Relaxed structures from a DFT study of interstitial W in MoTe2 (P63/mmc)

They can include metastable forms and reference structures, such as a clean host or a free molecule. Learned potentials proposed many of the starting structures, and made any amorphous part.

A periodic cell (Mo38Te76W, charge +1, net moment 1 μB), relaxed in r2SCAN+rVV10:
115
Lattice="-12.3977 -9.2029 0 -14.1688 6.1353 0 -7.0844 0 -14.1809" pbc="T T T"
Te -17.712 -8.187 -12.419
Te -26.566 -5.114 -12.439
Te -23.018 -5.114 -12.434
Te -19.488 -5.122 -12.428
Te -15.933 -5.117 -12.432
Te -28.338 -2.049 -12.432
Te -24.802 -2.046 -12.432
Te -21.259 -2.047 -12.442
Te -17.711 -2.05 -12.444
Te -14.161 -2.041 -12.433
Te -10.621 -2.046 -12.413
Te -26.569 1.028 -12.432
Te -23.031 1.03 -12.427
Te -19.49 1.03 -12.441
Te -15.939 1.028 -12.439
Te -12.392 1.026 -12.422
Te -8.858 1.015 -12.418
Te -21.257 4.094 -12.423
Te -17.713 4.09 -12.433
Mo -19.487 -1.021 -10.651
Mo -19.484 -7.161 -10.628
Mo -15.936 -7.156 -10.634
Mo -28.335 -4.095 -10.64
Mo -24.795 -4.096 -10.642
Mo -21.253 -4.09 -10.637
Mo -17.71 -4.095 -10.643
Mo -14.17 -4.085 -10.636
Mo -26.572 -1.022 -10.638
Mo -23.025 -1.025 -10.642
Mo -15.94 -1.021 -10.646
Mo -12.396 -1.022 -10.625
Mo -8.852 -1.024 -10.616
Mo -24.8 2.043 -10.624
Mo -21.253 2.047 -10.634
Mo -17.715 2.043 -10.642
Mo -14.169 2.048 -10.637
Mo -10.623 2.048 -10.628
Mo -19.479 5.109 -10.627
Te -24.798 -2.051 -8.851
Te -17.717 -2.044 -8.857
Te -17.705 -8.176 -8.838
Te -23.023 -5.108 -8.838
Te -19.48 -5.11 -8.84
Te -15.939 -5.107 -8.839
Te -12.408 -5.116 -8.84
Te -28.339 -2.051 -8.843
Te -21.251 -2.044 -8.849
Te -14.177 -2.041 -8.838
Te -10.629 -2.049 -8.823
Te -23.019 1.015 -8.84
Te -19.483 1.018 -8.843
Te -15.944 1.025 -8.848
Te -12.401 1.028 -8.835
Te -8.854 1.027 -8.826
Te -21.246 4.087 -8.826
Te -17.704 4.083 -8.841
Te -14.167 4.09 -8.841
Te -15.904 -7.057 -5.355
Te -10.655 -4.267 -5.422
Te -24.814 -4.14 -5.351
Te -17.707 -4.009 -5.351
Te -26.581 -1.165 -5.443
Te -23.06 -1.179 -5.436
Te -16.13 -0.886 -5.434
Te -5.215 -0.877 -5.445
Te -17.819 2.128 -5.366
Te -14.278 2.088 -5.36
Te -10.652 2.068 -5.358
Te -19.425 -7.089 -5.343
Te -21.247 -4.094 -5.34
Te -14.105 -3.974 -5.252
Te -19.568 -0.966 -5.339
Te -12.507 -0.892 -5.343
Te -8.815 -0.881 -5.333
Te -15.971 5.132 -5.331
Te -21.384 2.157 -5.25
Mo -14.17 -8.14 -3.546
Mo -12.353 -5.456 -3.545
Mo -23.031 -5.115 -3.544
Mo -19.449 -5.055 -3.545
Mo -15.949 -5.037 -3.545
W -12.086 -2.863 -3.543
Mo -9.228 -2.869 -3.542
Mo -24.826 -2.103 -3.544
Mo -21.307 -2.042 -3.543
Mo -17.775 -1.963 -3.545
Mo -14.472 -1.727 -3.544
Mo -6.859 -1.713 -3.544
Mo -23.133 0.677 -3.543
Mo -19.54 1.082 -3.543
Mo -16.085 1.094 -3.544
Mo -5.224 1.085 -3.546
Mo -12.482 1.166 -3.543
Mo -8.836 1.174 -3.543
Mo -14.201 4.099 -3.544
Mo -17.777 4.155 -3.545
Te -14.105 -3.976 -1.836
Te -7.215 -3.98 -1.837
Te -8.811 -0.881 -1.751
Te -15.971 5.133 -1.76
Te -15.902 -7.058 -1.738
Te -10.656 -4.269 -1.664
Te -24.814 -4.142 -1.736
Te -21.246 -4.096 -1.75
Te -17.706 -4.009 -1.739
Te -23.06 -1.179 -1.651
Te -19.565 -0.967 -1.748
Te -16.131 -0.886 -1.655
Te -12.508 -0.891 -1.743
Te -17.819 2.13 -1.721
Te -14.279 2.088 -1.728
Te -10.651 2.067 -1.729
Te -7.024 2.113 -1.746
Te -12.413 -7.301 -1.647
Te -5.213 -0.876 -1.644

A periodic cell (Mo18Te36W, charge +2), relaxed in HSE06:
55
Lattice="10.6266 0 0 5.3133 9.2029 0 0 0 14.1809" pbc="T T T"
Te 10.619 4.23 1.608
Te 8.964 7.089 1.602
Te 12.302 7.103 1.583
Te 7.097 4.105 1.723
Te 5.318 1.004 1.776
Te 1.81 1.054 1.762
Te 8.813 1.069 1.757
Te 3.526 4.11 1.767
Te 5.326 7.102 1.756
Mo 3.574 2.072 3.526
Mo 7.044 2.097 3.525
Mo 10.624 2.466 3.527
Mo 5.33 5.055 3.527
Mo 8.865 5.126 3.526
Mo 12.342 5.169 3.528
Mo 7.449 7.969 3.525
Mo 13.793 7.961 3.527
Mo 10.642 8.091 3.525
W 15.928 9.194 3.525
Te 5.319 1.003 5.274
Te 1.81 1.053 5.289
Te 8.813 1.069 5.293
Te 3.527 4.109 5.287
Te 7.097 4.103 5.33
Te 5.326 7.103 5.297
Te 10.619 4.229 5.445
Te 8.964 7.089 5.45
Te 12.302 7.103 5.47
Te 3.542 2.045 8.851
Te 7.082 2.044 8.853
Te 10.626 2.044 8.857
Te 5.311 5.11 8.852
Te 8.85 5.11 8.861
Te 12.4 5.111 8.859
Te 7.083 8.181 8.855
Te 10.626 8.184 8.861
Te 14.17 8.182 8.858
Mo 1.776 1.028 10.624
Mo 5.316 1.032 10.624
Mo 8.857 1.03 10.625
Mo 3.55 4.09 10.623
Mo 7.082 4.09 10.623
Mo 10.631 4.092 10.624
Mo 5.319 7.159 10.622
Mo 8.857 7.164 10.623
Mo 12.404 7.163 10.624
Te 3.542 2.045 12.396
Te 7.081 2.045 12.396
Te 10.626 2.044 12.392
Te 5.311 5.111 12.393
Te 8.85 5.109 12.386
Te 12.401 5.109 12.386
Te 7.083 8.181 12.39
Te 10.626 8.184 12.387
Te 14.171 8.18 12.389

A periodic cell (Mo18Te36W, charge +1, net moment 1 μB), relaxed in HSE06:
55
Lattice="10.6266 0 0 5.3133 9.2029 0 0 0 14.1809" pbc="T T T"
Te 1.779 1.051 1.767
Te 5.303 1.051 1.768
Te 8.854 1.051 1.777
Te 3.542 4.13 1.761
Te 7.077 4.114 1.767
Te 10.634 4.115 1.768
Te 5.317 7.188 1.765
Te 8.854 7.176 1.768
Te 12.392 7.189 1.766
Mo 3.536 2.081 3.535
Mo 7.07 2.068 3.535
Mo 10.631 2.068 3.534
Mo 5.308 5.141 3.534
Mo 8.851 5.125 3.534
Mo 12.395 5.142 3.534
Mo 7.082 8.203 3.536
Mo 10.617 8.202 3.535
Mo 14.164 8.198 3.535
Te 1.778 1.052 5.303
Te 5.304 1.051 5.303
Te 8.855 1.051 5.293
Te 3.542 4.131 5.308
Te 7.077 4.114 5.302
Te 10.634 4.115 5.301
Te 5.317 7.187 5.304
Te 8.855 7.176 5.303
Te 12.392 7.188 5.304
Te 7.057 1.957 8.739
Te 10.589 1.979 8.715
Te 14.132 8.32 8.66
Te 3.505 2.184 8.822
Te 8.824 4.94 8.771
Te 7.076 8.346 8.859
Te 10.543 8.335 8.869
Te 5.357 5.24 8.955
Te 12.27 5.244 8.965
Mo 8.848 1.034 10.627
Mo 1.732 1.248 10.626
Mo 5.267 1.217 10.626
Mo 7.128 3.778 10.627
Mo 10.505 3.778 10.627
Mo 3.506 4.162 10.627
W 7.389 6.363 10.627
Mo 10.249 6.364 10.629
Mo 5.073 7.533 10.628
Mo 12.551 7.548 10.629
Te 5.357 5.239 12.299
Te 12.271 5.243 12.293
Te 3.506 2.183 12.43
Te 7.079 8.347 12.394
Te 10.543 8.337 12.385
Te 7.057 1.956 12.515
Te 10.59 1.977 12.539
Te 8.823 4.939 12.485
Te 14.133 8.32 12.596

A periodic cell (Mo18Te36W, net moment 2 μB), relaxed in HSE06:
55
Lattice="10.6266 0 0 5.3133 9.2029 0 0 0 14.1809" pbc="T T T"
Te 1.778 1.051 1.765
Te 5.303 1.051 1.767
Te 8.854 1.052 1.773
Te 3.542 4.13 1.758
Te 7.076 4.113 1.766
Te 10.634 4.114 1.766
Te 5.317 7.188 1.763
Te 8.853 7.175 1.766
Te 12.392 7.189 1.763
Mo 3.535 2.082 3.535
Mo 7.071 2.067 3.535
Mo 10.63 2.067 3.534
Mo 5.307 5.141 3.534
Mo 8.85 5.125 3.534
Mo 12.396 5.142 3.533
Mo 7.082 8.204 3.535
Mo 10.617 8.201 3.534
Mo 14.164 8.2 3.534
Te 1.778 1.051 5.304
Te 5.303 1.05 5.303
Te 8.855 1.051 5.296
Te 3.541 4.131 5.309
Te 7.076 4.113 5.303
Te 10.634 4.115 5.302
Te 5.317 7.187 5.304
Te 8.854 7.176 5.304
Te 12.393 7.188 5.304
Te 10.595 1.985 8.73
Te 14.14 8.318 8.67
Te 7.052 1.951 8.754
Te 3.51 2.182 8.823
Te 8.811 4.922 8.76
Te 10.57 8.333 8.831
Te 7.084 8.342 8.855
Te 5.348 5.233 8.956
Te 12.258 5.266 8.988
Mo 8.852 1.03 10.627
Mo 1.745 1.24 10.627
Mo 5.262 1.196 10.627
Mo 7.115 3.785 10.627
Mo 10.515 3.799 10.628
Mo 3.503 4.163 10.627
W 7.404 6.363 10.629
Mo 10.182 6.412 10.63
Mo 5.092 7.526 10.629
Mo 12.56 7.534 10.629
Te 5.347 5.232 12.299
Te 12.258 5.265 12.27
Te 3.51 2.183 12.43
Te 7.087 8.344 12.399
Te 10.57 8.335 12.425
Te 7.053 1.951 12.5
Te 10.596 1.983 12.524
Te 8.811 4.92 12.497
Te 14.14 8.319 12.586

A periodic cell (Mo18Te36W, charge -1, net moment 1 μB), relaxed in HSE06 with forces of up to 0.14 eV/Å left:
55
Lattice="10.6266 0 0 5.3133 9.2029 0 0 0 14.1809" pbc="T T T"
Te 1.778 1.051 1.763
Te 5.302 1.051 1.766
Te 8.853 1.051 1.771
Te 3.541 4.133 1.758
Te 7.076 4.112 1.766
Te 10.633 4.113 1.767
Te 5.317 7.189 1.761
Te 8.853 7.176 1.762
Te 12.39 7.19 1.761
Mo 3.534 2.084 3.536
Mo 7.071 2.066 3.536
Mo 10.63 2.065 3.535
Mo 5.307 5.142 3.535
Mo 8.85 5.127 3.535
Mo 12.395 5.144 3.534
Mo 7.084 8.204 3.535
Mo 10.615 8.201 3.535
Mo 14.163 8.201 3.535
Te 1.779 1.05 5.307
Te 5.302 1.05 5.306
Te 8.855 1.05 5.3
Te 3.541 4.134 5.311
Te 7.076 4.113 5.305
Te 10.633 4.115 5.303
Te 5.317 7.189 5.307
Te 8.853 7.176 5.308
Te 12.391 7.189 5.308
Te 10.597 1.967 8.733
Te 14.141 8.317 8.674
Te 7.038 1.94 8.761
Te 3.504 2.219 8.809
Te 8.816 4.924 8.752
Te 10.534 8.328 8.87
Te 7.098 8.355 8.881
Te 5.371 5.242 8.957
Te 12.249 5.273 8.988
Mo 8.84 1.024 10.626
Mo 5.219 1.226 10.626
Mo 1.78 1.265 10.628
Mo 7.13 3.776 10.624
Mo 10.502 3.764 10.629
Mo 3.509 4.18 10.625
W 7.431 6.34 10.629
Mo 10.205 6.34 10.631
Mo 5.099 7.521 10.627
Mo 12.566 7.533 10.628
Te 5.37 5.242 12.295
Te 12.247 5.27 12.264
Te 3.506 2.222 12.443
Te 10.533 8.33 12.383
Te 7.1 8.356 12.375
Te 7.041 1.941 12.488
Te 10.598 1.963 12.52
Te 8.818 4.92 12.505
Te 14.144 8.318 12.581

A periodic cell (Mo18Te36W, charge -2, net moment 2 μB), relaxed in HSE06 with forces of up to 0.29 eV/Å left:
55
Lattice="10.6266 0 0 5.3133 9.2029 0 0 0 14.1809" pbc="T T T"
Te 1.777 1.047 1.759
Te 5.302 1.05 1.766
Te 8.854 1.053 1.767
Te 3.541 4.13 1.755
Te 7.076 4.113 1.762
Te 10.634 4.113 1.765
Te 5.317 7.19 1.761
Te 8.853 7.175 1.76
Te 12.392 7.191 1.759
Mo 3.533 2.082 3.536
Mo 7.072 2.069 3.536
Mo 10.631 2.064 3.535
Mo 5.307 5.14 3.535
Mo 8.849 5.127 3.535
Mo 12.398 5.145 3.535
Mo 7.086 8.206 3.537
Mo 10.615 8.199 3.536
Mo 14.162 8.206 3.535
Te 1.777 1.048 5.312
Te 5.303 1.05 5.307
Te 8.855 1.054 5.304
Te 3.541 4.131 5.315
Te 7.076 4.114 5.309
Te 10.634 4.115 5.306
Te 5.316 7.189 5.309
Te 8.853 7.175 5.312
Te 12.393 7.19 5.311
Te 10.609 1.975 8.74
Te 14.142 8.358 8.673
Te 7.025 1.957 8.754
Te 3.487 2.135 8.783
Te 8.819 4.907 8.78
Te 7.108 8.321 8.844
Te 10.542 8.318 8.855
Te 5.322 5.275 8.986
Te 12.277 5.311 9.006
Mo 8.832 1.069 10.626
Mo 1.745 1.176 10.628
Mo 5.239 1.187 10.625
Mo 7.091 3.782 10.623
Mo 10.554 3.777 10.63
Mo 3.497 4.032 10.622
W 7.419 6.344 10.628
Mo 10.221 6.351 10.63
Mo 5.125 7.635 10.627
Mo 12.567 7.628 10.629
Te 12.288 5.31 12.244
Te 5.319 5.274 12.266
Te 7.114 8.323 12.411
Te 10.545 8.319 12.4
Te 7.029 1.959 12.495
Te 10.61 1.972 12.515
Te 3.491 2.141 12.466
Te 8.821 4.905 12.474
Te 14.145 8.36 12.582

A periodic cell (Mo18Te36W, charge +4), relaxed in HSE06 with forces of up to 0.14 eV/Å left:
55
Lattice="10.6266 0 0 5.3133 9.2029 0 0 0 14.1809" pbc="T T T"
W 15.913 9.19 0.025
Te 7.095 4.098 1.746
Te 1.733 1.008 1.821
Te 5.3 1.014 1.765
Te 8.886 1.062 1.809
Te 3.525 4.091 1.759
Te 10.632 4.114 1.782
Te 5.36 7.17 1.812
Te 8.877 7.158 1.787
Te 12.386 7.156 1.778
Mo 3.536 2.048 3.523
Mo 7.058 2.053 3.52
Mo 5.305 5.085 3.519
Mo 14.144 8.168 3.541
Mo 10.623 2.096 3.586
Mo 8.848 5.108 3.554
Mo 12.405 5.112 3.557
Mo 7.122 8.159 3.584
Mo 10.631 8.191 3.561
Te 1.783 1.035 5.336
Te 5.308 1.048 5.317
Te 8.833 1.032 5.316
Te 3.554 4.083 5.316
Te 7.069 4.082 5.311
Te 5.308 7.137 5.314
Te 12.412 7.169 5.34
Te 10.631 4.122 5.354
Te 8.879 7.152 5.353
Te 3.53 2.035 8.835
Te 7.062 2.058 8.818
Te 5.317 5.076 8.814
Te 14.154 8.167 8.839
Te 10.629 2.068 8.855
Te 8.881 5.125 8.867
Te 12.382 5.117 8.859
Te 7.105 8.165 8.853
Te 10.625 8.154 8.86
Mo 1.79 1.029 10.617
Mo 5.312 1.019 10.61
Mo 8.817 1.048 10.586
Mo 3.543 4.092 10.613
Mo 7.103 4.102 10.622
Mo 5.317 7.101 10.583
Mo 12.397 7.152 10.646
Mo 10.637 4.109 10.664
Mo 8.874 7.156 10.662
Te 14.212 8.2 12.345
Te 3.546 2.043 12.384
Te 7.067 2.049 12.389
Te 10.591 2.007 12.371
Te 5.312 5.09 12.394
Te 8.85 5.108 12.435
Te 12.42 5.111 12.414
Te 7.029 8.159 12.374
Te 10.641 8.194 12.408

A periodic cell (Mo18Te36W, charge +4, net moment 4 μB), relaxed in HSE06:
55
Lattice="10.6266 0 0 5.3133 9.2029 0 0 0 14.1809" pbc="T T T"
Te 5.314 1.023 1.83
Te 3.538 4.1 1.828
Te 7.097 4.101 1.813
Te 1.743 1.008 1.901
Te 8.882 1.004 1.895
Te 10.629 4.101 1.853
Te 5.31 7.195 1.896
Te 8.862 7.161 1.854
Te 12.393 7.161 1.857
Mo 3.553 2.056 3.596
Mo 7.071 2.062 3.594
Mo 5.318 5.096 3.594
Mo 8.846 5.109 3.624
Mo 12.4 5.112 3.628
Mo 10.625 8.188 3.63
Mo 10.621 2.071 3.658
Mo 7.102 8.164 3.66
Mo 14.142 8.166 3.662
Te 1.794 1.04 5.395
Te 5.319 1.048 5.375
Te 8.836 1.042 5.397
Te 3.561 4.091 5.375
Te 7.076 4.089 5.378
Te 10.629 4.114 5.404
Te 5.316 7.137 5.399
Te 8.874 7.153 5.406
Te 12.382 7.153 5.411
Te 3.557 2.049 8.764
Te 7.065 2.049 8.768
Te 10.624 2.066 8.775
Te 5.31 5.089 8.77
Te 8.862 5.113 8.798
Te 12.379 5.112 8.798
Te 7.104 8.161 8.777
Te 10.62 8.155 8.798
Te 14.147 8.164 8.78
Mo 1.797 1.036 10.512
Mo 5.315 1.014 10.545
Mo 8.837 1.04 10.514
Mo 3.539 4.092 10.547
Mo 5.319 7.13 10.516
Mo 7.092 4.093 10.55
Mo 10.623 4.107 10.581
Mo 8.87 7.142 10.581
Mo 12.387 7.147 10.577
Te 3.544 2.042 12.317
Te 7.077 2.042 12.321
Te 10.629 2.01 12.279
Te 5.31 5.101 12.322
Te 12.402 5.105 12.346
Te 7.058 8.196 12.28
Te 10.627 8.18 12.344
Te 14.196 8.194 12.273
Te 8.842 5.101 12.36
W 0.001 0.001 14.175

A periodic cell (Mo18Te36W, charge +3, net moment 3 μB), relaxed in HSE06:
{"group": "P-1", "cell": {"a": 10.627, "b": 10.627, "c": 14.181, "alpha": 90.0, "beta": 90.0, "gamma": 120.0}, "sites": [["Mo", "2i", 0.1104, 0.0551, 0.7524], ["Mo", "2i", 0.1125, 0.3871, 0.755], ["Mo", "2i", 0.113, 0.7251, 0.7549], ["Mo", "2i", 0.2236, 0.2772, 0.2495], ["Mo", "2i", 0.2242, 0.9471, 0.2497], ["Mo", "2i", 0.2254, 0.6132, 0.2452], ["Mo", "2i", 0.4445, 0.3892, 0.7523], ["Mo", "2i", 0.4448, 0.0549, 0.7521], ["Mo", "2i", 0.4468, 0.7238, 0.7503], ["Te", "2i", 0.1101, 0.3903, 0.3683], ["Te", "2i", 0.1102, 0.7198, 0.3688], ["Te", "2i", 0.1112, 0.0555, 0.3737], ["Te", "2i", 0.1129, 0.3877, 0.1222], ["Te", "2i", 0.1132, 0.7253, 0.122], ["Te", "2i", 0.1135, 0.0563, 0.1235], ["Te", "2i", 0.2192, 0.6096, 0.6314], ["Te", "2i", 0.2216, 0.2775, 0.6279], ["Te", "2i", 0.2218, 0.9449, 0.6277], ["Te", "2i", 0.2228, 0.2765, 0.8788], ["Te", "2i", 0.223, 0.9468, 0.8786], ["Te", "2i", 0.2248, 0.6125, 0.8781], ["Te", "2i", 0.4443, 0.0562, 0.1234], ["Te", "2i", 0.4445, 0.3875, 0.1235], ["Te", "2i", 0.4453, 0.3897, 0.374], ["Te", "2i", 0.4456, 0.055, 0.3749], ["Te", "2i", 0.4456, 0.7225, 0.3723], ["Te", "2i", 0.4473, 0.7235, 0.1216], ["W", "1g", 0, 0.5, 0.5]]}

A periodic cell (Mo18Te36W, net moment 4 μB), relaxed in HSE06:
55
Lattice="10.6266 0 0 5.3133 9.2029 0 0 0 14.1809" pbc="T T T"
Te 1.777 1.05 1.766
Te 5.305 1.052 1.767
Te 8.854 1.053 1.774
Te 3.542 4.125 1.756
Te 7.077 4.115 1.767
Te 10.635 4.116 1.768
Te 5.314 7.186 1.765
Te 8.853 7.176 1.767
Te 12.393 7.188 1.765
Mo 3.536 2.079 3.535
Mo 7.072 2.069 3.535
Mo 10.63 2.068 3.535
Mo 5.305 5.138 3.535
Mo 8.851 5.126 3.535
Mo 12.399 5.139 3.534
Mo 7.08 8.202 3.536
Mo 10.618 8.202 3.535
Mo 14.163 8.201 3.535
Te 1.778 1.05 5.305
Te 5.306 1.051 5.304
Te 8.855 1.052 5.297
Te 3.542 4.125 5.313
Te 7.076 4.115 5.303
Te 10.635 4.117 5.301
Te 5.314 7.185 5.304
Te 8.853 7.177 5.304
Te 12.394 7.187 5.305
Te 7.09 1.986 8.728
Te 10.57 2.028 8.697
Te 14.134 8.331 8.67
Te 8.82 4.952 8.758
Te 7.035 8.321 8.82
Te 10.603 8.333 8.8
Te 3.497 2.088 8.885
Te 5.333 5.218 8.949
Te 12.29 5.266 8.975
Mo 8.867 1.048 10.626
Mo 1.567 1.178 10.626
Mo 5.405 1.156 10.626
Mo 7.12 3.816 10.626
Mo 10.543 3.842 10.626
Mo 3.505 4.155 10.626
W 7.394 6.391 10.629
Mo 10.188 6.444 10.63
Mo 5.079 7.505 10.629
Mo 12.559 7.54 10.627
Te 5.33 5.216 12.305
Te 12.289 5.266 12.279
Te 3.498 2.087 12.366
Te 7.036 8.323 12.435
Te 7.09 1.987 12.524
Te 8.819 4.949 12.498
Te 10.601 8.336 12.454
Te 10.57 2.028 12.555
Te 14.133 8.333 12.585

A periodic cell (Mo18Te36W), relaxed in HSE06:
55
Lattice="10.6266 0 0 5.3133 9.2029 0 0 0 14.1809" pbc="T T T"
Te 1.778 1.051 1.766
Te 5.303 1.05 1.767
Te 8.853 1.051 1.776
Te 3.541 4.131 1.761
Te 7.078 4.114 1.767
Te 10.632 4.115 1.768
Te 5.317 7.188 1.762
Te 8.853 7.178 1.765
Te 12.39 7.19 1.763
Mo 3.536 2.082 3.536
Mo 7.071 2.067 3.536
Mo 10.63 2.067 3.535
Mo 5.309 5.143 3.535
Mo 8.851 5.129 3.535
Mo 12.394 5.144 3.535
Mo 7.082 8.204 3.536
Mo 10.617 8.203 3.536
Mo 14.164 8.199 3.534
Te 5.303 1.05 5.306
Te 8.855 1.05 5.295
Te 1.778 1.051 5.306
Te 3.542 4.132 5.31
Te 7.077 4.114 5.304
Te 10.632 4.115 5.303
Te 5.316 7.188 5.307
Te 8.854 7.178 5.307
Te 12.392 7.189 5.307
Te 7.051 1.95 8.749
Te 10.594 1.969 8.726
Te 14.136 8.313 8.672
Te 3.505 2.216 8.811
Te 8.826 4.949 8.757
Te 5.381 5.237 8.95
Te 10.523 8.336 8.894
Te 7.075 8.351 8.884
Te 12.263 5.246 8.966
Mo 8.841 1.03 10.627
Mo 5.233 1.24 10.625
Mo 1.763 1.271 10.626
Mo 7.145 3.772 10.626
Mo 10.487 3.772 10.627
Mo 3.517 4.179 10.625
W 7.413 6.332 10.627
Mo 10.24 6.333 10.629
Mo 5.074 7.494 10.627
Mo 12.546 7.535 10.628
Te 5.381 5.236 12.303
Te 12.265 5.246 12.289
Te 3.506 2.217 12.44
Te 10.523 8.338 12.36
Te 7.078 8.352 12.368
Te 7.05 1.95 12.503
Te 10.596 1.968 12.527
Te 8.825 4.948 12.498
Te 14.137 8.314 12.582

A periodic cell (Mo18Te36W, charge -2), relaxed in HSE06 with forces of up to 0.12 eV/Å left:
55
Lattice="10.6266 0 0 5.3133 9.2029 0 0 0 14.1809" pbc="T T T"
Te 3.54 4.128 1.749
Te 8.85 1.05 1.773
Te 1.777 1.052 1.759
Te 5.301 1.053 1.765
Te 7.076 4.115 1.759
Te 10.635 4.112 1.764
Te 5.317 7.185 1.764
Te 8.856 7.179 1.76
Te 12.39 7.187 1.758
Mo 3.529 2.086 3.537
Mo 7.071 2.076 3.536
Mo 10.631 2.062 3.537
Mo 5.311 5.137 3.536
Mo 8.847 5.131 3.536
Mo 12.397 5.142 3.535
Mo 7.088 8.206 3.535
Mo 10.62 8.201 3.535
Mo 14.16 8.196 3.536
Te 8.851 1.048 5.302
Te 1.779 1.053 5.316
Te 5.303 1.052 5.307
Te 3.541 4.131 5.321
Te 7.076 4.116 5.313
Te 10.632 4.114 5.301
Te 5.318 7.187 5.306
Te 8.857 7.179 5.311
Te 12.388 7.186 5.312
Te 7.041 1.949 8.734
Te 10.595 1.981 8.717
Te 14.135 8.311 8.672
Te 3.478 2.204 8.829
Te 8.83 4.93 8.789
Te 12.269 5.256 8.95
Te 7.073 8.345 8.898
Te 10.548 8.348 8.898
Te 5.381 5.24 8.958
Mo 8.852 1.029 10.622
Mo 1.686 1.241 10.628
Mo 5.273 1.235 10.625
Mo 7.125 3.778 10.623
Mo 10.515 3.779 10.628
Mo 3.502 4.184 10.621
W 7.428 6.345 10.632
Mo 10.258 6.347 10.63
Mo 5.071 7.497 10.628
Mo 12.565 7.541 10.626
Te 5.378 5.238 12.294
Te 12.264 5.238 12.303
Te 3.482 2.207 12.418
Te 7.076 8.35 12.362
Te 10.552 8.352 12.357
Te 7.046 1.952 12.512
Te 10.591 1.981 12.534
Te 8.833 4.928 12.469
Te 14.137 8.317 12.581

A periodic cell (Mo18Te36W, charge -2, net moment 2 μB), relaxed in HSE06 with forces of up to 0.18 eV/Å left:
55
Lattice="10.6266 0 0 5.3133 9.2029 0 0 0 14.1809" pbc="T T T"
Te 3.589 4.103 1.692
Te 7.044 4.089 1.724
Te 1.782 1.058 1.774
Te 5.3 1.065 1.756
Te 8.855 1.059 1.775
Te 10.639 4.162 1.821
Te 5.309 7.178 1.775
Te 8.844 7.179 1.769
Te 12.381 7.18 1.79
Mo 3.553 2.111 3.536
Mo 7.063 2.074 3.536
Mo 10.632 2.058 3.535
Mo 5.3 5.1 3.535
Mo 8.719 5.112 3.534
Mo 12.561 5.083 3.535
Mo 7.074 8.205 3.536
Mo 14.168 8.212 3.534
Mo 10.59 8.262 3.536
Te 10.639 4.162 5.249
Te 1.782 1.058 5.298
Te 5.301 1.065 5.316
Te 8.857 1.058 5.296
Te 7.045 4.09 5.347
Te 5.308 7.178 5.294
Te 8.845 7.178 5.302
Te 12.383 7.179 5.28
Te 3.589 4.104 5.379
Te 10.612 1.971 8.745
Te 14.129 8.36 8.671
Te 7.021 1.971 8.752
Te 3.494 2.129 8.77
Te 8.833 4.912 8.791
Te 7.105 8.323 8.842
Te 10.523 8.324 8.874
Te 5.314 5.283 8.986
Te 12.314 5.279 8.983
Mo 8.818 1.076 10.627
Mo 1.776 1.188 10.627
Mo 5.22 1.204 10.627
Mo 7.085 3.787 10.626
Mo 10.559 3.782 10.626
Mo 3.501 4.008 10.625
W 7.407 6.349 10.626
Mo 10.255 6.344 10.628
Mo 5.111 7.631 10.628
Mo 12.543 7.628 10.629
Te 5.314 5.282 12.267
Te 12.317 5.281 12.272
Te 7.109 8.324 12.409
Te 10.522 8.325 12.381
Te 7.021 1.97 12.501
Te 10.613 1.971 12.508
Te 3.495 2.13 12.482
Te 8.832 4.911 12.462
Te 14.132 8.362 12.584

A periodic cell (Mo18Te36W, charge -1, net moment 3 μB), relaxed in HSE06 with forces of up to 0.15 eV/Å left:
55
Lattice="10.6266 0 0 5.3133 9.2029 0 0 0 14.1809" pbc="T T T"
Te 1.777 1.048 1.766
Te 5.304 1.05 1.768
Te 8.854 1.056 1.772
Te 3.542 4.129 1.756
Te 7.075 4.113 1.764
Te 10.636 4.116 1.765
Te 5.316 7.188 1.763
Te 8.853 7.173 1.765
Te 12.393 7.19 1.763
Mo 3.535 2.081 3.536
Mo 7.071 2.07 3.536
Mo 10.631 2.069 3.536
Mo 5.307 5.14 3.535
Mo 8.85 5.124 3.535
Mo 12.398 5.143 3.535
Mo 7.083 8.201 3.537
Mo 10.616 8.2 3.536
Mo 14.164 8.204 3.535
Te 1.777 1.049 5.307
Te 5.304 1.049 5.305
Te 8.855 1.055 5.299
Te 3.542 4.13 5.314
Te 7.075 4.114 5.308
Te 10.636 4.117 5.306
Te 5.316 7.187 5.307
Te 8.854 7.173 5.307
Te 12.394 7.189 5.307
Te 10.621 2.006 8.719
Te 14.143 8.359 8.669
Te 7.027 1.95 8.769
Te 3.498 2.109 8.768
Te 8.81 4.902 8.786
Te 7.097 8.32 8.837
Te 10.547 8.316 8.822
Te 5.296 5.261 8.982
Te 12.314 5.31 9.015
Mo 8.885 1.079 10.625
Mo 1.741 1.196 10.626
Mo 5.222 1.158 10.626
Mo 7.069 3.791 10.625
Mo 10.574 3.8 10.627
Mo 3.504 3.989 10.626
W 7.395 6.362 10.627
Mo 10.206 6.396 10.629
Mo 5.108 7.619 10.628
Mo 12.547 7.653 10.627
Te 12.315 5.309 12.24
Te 5.296 5.259 12.271
Te 7.1 8.322 12.415
Te 10.548 8.318 12.431
Te 7.029 1.95 12.482
Te 10.622 2.004 12.533
Te 3.498 2.109 12.482
Te 8.809 4.901 12.467
Te 14.143 8.36 12.585
